Calculated properties

ZrRb2As2 (Ibam); r2SCAN; density 3.68 g/cm^3; formation energy with respect to competing phases -22 meV atom⁻¹; cohesive energy Ec 3.45 eV/atom
Bi8SiF6 (P1); r2SCAN; density 7.88 g/cm^3; formation energy with respect to competing phases 63 meV atom⁻¹; cohesive energy Ec 3.41 eV/atom
AgSe (Pa-3), carriers: holes; full matrix elements in PBEsol, on HSE06's bands; μp (full-matrix-element calculation) 3 cm²/Vs
WTa9 (Cmme); r2SCAN; magnetization M 0.0 μB per atom
Mg3Te2Br2 (P-3m1); r2SCAN+rVV10; E_form -1.0 eV/atom
α-SnO (P4/nmm); HSE06; calculated E_gap 0.6 eV; vs experiment: band gap 0.7 eV (indirect, approximate)
Ga2GeSi5As2 (R-3m); PBEsol; mean atomic volume 21 Å3/atom
SnAu2CdS4 (P-42c); r2SCAN; E_form -0.4 eV/atom
Ti2HgO5 (P-1); r2SCANh, of the electrons alone, at long wavelengths; birefringence Δn 0.318; refractive index 2.239
Cu7K5O6 (Immm); HSE06; calculated E_gap 2.3 eV
Fe2Co (P-3m1); r2SCAN; E_form -0.2 eV/atom
Ba5K2Sb3As (Cmcm); r2SCAN; density 4.27 g/cm^3; formation energy with respect to competing phases 106 meV atom⁻¹; cohesive energy Ec 3.09 eV/atom
Hf3O3N2 (Cmcm); r2SCANh, of the electrons alone, at long wavelengths; birefringence Δn 0.188; refractive index 2.181
Mn2GeSi (P21), (10-1) surface; r2SCAN; γ_surf 1.3 J m-2
Bi2La (P21/c); r2SCAN+rVV10; bulk modulus B0 49 GPa
PtMnO4 (P21212), wavelength: 193; HSE06; real part of the complex refractive index at 193 nm from HSE06 bands 2.35; birefringence Δn (λ = 193 nm, HSE06 bands) 0.291
BeZn2O3 (Imm2); r2SCAN with independent particles and HSE06's gap, at long wavelengths; independent-particle birefringence Δn in the long-wavelength limit 0.027; static refractive index in the independent-particle approximation 1.86
SnRuMn (Pnma); r2SCAN; calculated E_gap 0.0 eV
Li2Si2O5 (Pbcn); r2SCAN; E_form -2.8 eV/atom; vs experiment: Li2Si2O5 (phase not stated): formation enthalpy -2560.9 kJ/mol (single crystal, 298.15 K, solution calorimetry)
Os2B (P63/mmc); PBEsol; bulk modulus B0 387 GPa
SnZn2HgK2Te6 (C2/c); HSE06; calculated E_gap 1.1 eV
sodium aurate (NaAuO2) (C2/m); HSE06; calculated E_gap 3.0 eV
CrNdOSeS (C2/m); r2SCAN (remark: 4f moments left out; the magnetic order is undecided); maximum atomic magnetic moment μ_max 2.81 Bohr magnetons; magnetisation μ0M 0.40 T; energy of the lowest non-ferromagnetic order relative to the ferromagnetic state 0.0 meV per magnetic atom
In2CdMg (I4/mmm); r2SCAN+rVV10; magnetization M 0.0 μB per atom
calcite calcium carbonate (R-3c), temperature: 300; Boltzmann equation in r2SCAN; orientationally averaged κ_lat at room temperature from r2SCAN 2.79 W/mK; minimum over directions of the lattice thermal conductivity κl at room temperature from r2SCAN Boltzmann transport 2.72 W/mK; lattice thermal conductivity anisotropy ratio κ_max/κ_min at room temperature (BTE, r2SCAN) 1.08; average phonon linewidth-to-frequency ratio at room temperature from the Boltzmann transport equation with r2SCAN 5.90 %; off-diagonal share of the lattice thermal conductivity at room temperature from r2SCAN Boltzmann transport 19.00 %; vs experiment: thermal conductivity 3.6 W/(m K) (calcite)
TiTaO3N (P21); r2SCAN; mean atomic volume 10 Å3/atom
Co2TlTe2 (Cmmm); r2SCAN (remark: without spin-orbit coupling); calculated E_gap 0.0 eV
SrZn2As2 (P-3m1); HSE06; calculated Eg^dir 1.15 eV
Mo3P2Te2 (R3m); r2SCAN+D4; elastic shear modulus 46 GPa; elastic modulus (E) 112 GPa
γ-cobalt metavanadate (P-1); r2SCAN+U (remark: the magnetic order is undecided); maximum atomic magnetic moment μ_max 2.58 Bohr magnetons; magnetisation μ0M 0.35 T; energy of the lowest non-ferromagnetic order relative to the ferromagnetic state 0.0 meV per magnetic atom; vs experiment: saturation moment per atom 0.3222 μB (powder, in a saturating field, 2 K, magnetisation isotherm); CoV2O6 (C2/m): ordered moment 4.77 μB (for Co, including a large orbital part, at 4 K, by neutron diffraction, on a powder)
GaCr2B (P63/mmc); r2SCAN; magnetization M 0.0 μB per atom
hexagonal silver(I) oxide; r2SCAN+rVV10; density 9.21 g/cm^3; formation energy with respect to competing phases 77 meV atom⁻¹; cohesive energy Ec 3.14 eV/atom; DOS(EF) 0.47 per eV per atom; vs experiment: Ag2O (Pn-3m): cohesive energy 2.92 eV per atom (heats of formation); Ag2O (cubic, Pn-3m): density 7.243 g/cm³ (298 K, X-ray density)